Computed values

## YBF (No. 63)
r2SCAN+rVV10, from the optical spectrum results
plasma energy of the free electrons: 4.15 eV

## calcium scandium titanium oxide (Ca3Sc2Ti3O12) (No. 1)
r2SCAN results
static dielectric constant: 56.6

## calcium carbide (Ca2C3) (No. 12)
r2SCAN results
theoretical band gap: 1.31 eV

## Cs3Au3Bi2 intermetallic (No. 166)
AMSET in r2SCAN with spin-orbit coupling results
Seebeck coefficient with 10¹⁹ holes per cm³ at 600 K by AMSET: 491 μV/K

## calcium yttrium sulfide (CaY2S3) (No. 164)
r2SCAN, from the optical spectrum results
plasma energy of the free electrons: 3.50 eV

## NiAuSn2 intermetallic (No. 194), nonmagnetic calculation
r2SCAN results
density: 10.31 g/cm³
cohesive energy: 3.82 eV/atom
states at Fermi level: 0.361 per eV per atom

## YP2O6F (I212121)
r2SCAN results
remark: without LO-TO splitting
highest zone-center phonon: 1318 cm-1

## Na2LiSbSe3 (No. 198)
r2SCAN+rVV10 results
change of the mean refractive index with pressure: 71.09 10⁻³ per GPa
largest stress-optic coefficient: 51.43 per TPa
largest acousto-optic figure of merit for longitudinal sound: 187.86 10⁻¹⁵ s³/kg
largest Brillouin figure n⁷p²/ρv: 2847 10⁻⁹ m² s/kg

## MgAs2P2 (No. 14)
r2SCAN results
density: 3.64 g/cm³
energy above competing phases: 37 meV/atom
cohesive energy: 3.16 eV/atom

## copper cadmium gallium telluride (Cu2CdGa2Te5) (No. 5)
r2SCAN results
magnetic moment: 0.00 μB/atom

## YAuZn intermetallic (No. 62), wavelength: 633, thickness: 10
PBEsol, for the best-conducting or the mean polarisation results
remark: above a zero of ε1 at 4.04 eV that is too damped to count
energy of the lowest plasmon for the best-conducting or the mean polarisation: 12.73 eV

## ReO3 (rhenium trioxide) (No. 182)
r2SCAN results
phonon-limited resistivity at 300 K along the best direction: 15.15 μΩ cm

## potassium sodium silver chloride (KNaAg2Cl4) (No. 65)
r2SCAN results
density: 3.74 g/cm³
energy above competing phases: 29 meV/atom
cohesive energy: 2.98 eV/atom

## potassium strontium tantalum oxide (KSr3TaO6) (No. 167)
r2SCAN results
volume: 15.3 Å³/atom

## ReAl (P4/nmm)
r2SCAN results
mean absorption of a small sphere in water from 700 to 1350 nm: 2.2 μm² per μm³
mean absorption of a small sphere in water from 400 to 700 nm: 4.8 μm² per μm³

## AcTeSe (No. 100)
r2SCAN+rVV10 results
ratio of the second-greatest to the greatest of the three principal plasma energies: 1

## NaSbN2 (No. 166)
r2SCAN results
magnetic moment: 0.00 μB/atom

## Rh2Pt intermetallic (No. 62)
r2SCAN results
volume: 14.2 Å³/atom

## alpha-bismuth triborate (No. 5)
HSE06 results
theoretical least direct gap: 5.81 eV
theoretical band gap with spin-orbit coupling: 4.94 eV
density: 4.73 g/cm³
energy above competing phases: -3 meV/atom
experimental value: band gap 4.55 eV (single crystal), density 4.9 g/cm³

## BrCl (bromine monochloride) (No. 63)
HSE06 results
theoretical band gap: 2.98 eV

## NaBa2BrO6 (No. 225)
r2SCAN results
density: 5.73 g/cm³
energy above competing phases: 61 meV/atom
cohesive energy: 3.91 eV/atom

## NiAs-type PtSb
r2SCAN results
phonon-limited resistivity at 300 K along the best direction: 17.16 μΩ cm
ratio of the highest to the lowest resistivity by direction: 1.23
phonon-limited resistivity at 77 K by Ziman's formula in r2SCAN: 3.98 μΩ cm
rise of the phonon-limited resistivity with temperature at 300 K in r2SCAN: 0.342 % per K
Drude lifetime of the electrons at 300 K in r2SCAN: 6.3 fs
plasma energy in r2SCAN: 6.51 eV

## ZrCu2Cd intermetallic (No. 225)
r2SCAN results
volume: 16.0 Å³/atom

## potassium copper oxide (KCuO) (No. 63)
r2SCAN results
holes' distance to the next band at their edge: 0.46 eV
mean mass of the heavier carrier: 1.18 mₑ